DFT results

HSE06@PBE run on orthorhombic ordered Ge0.25Si0.75O2 in Pmmm, shear strain of +0.75% between the [001] and [100] directions finished: calculated direct band gap = 5.978 eV
HSE run on rock-salt CdO finished: calculated direct band gap = 2.145 eV [measured: smallest direct gap 2.35 eV (295 K)]
HSE06@PBE run on trigonal ordered InSe0.5S0.5 in P3m1, under an applied pressure of 3 GPa finished: calculated direct band gap = 1.314 eV
GGA-PBE run on monoclinic HfSe2 in P2_1/c finished: calculated direct band gap = 0.912 eV [measured: HfSe2 (1T, P-3m1): smallest direct gap 2.02 eV (reflectivity)]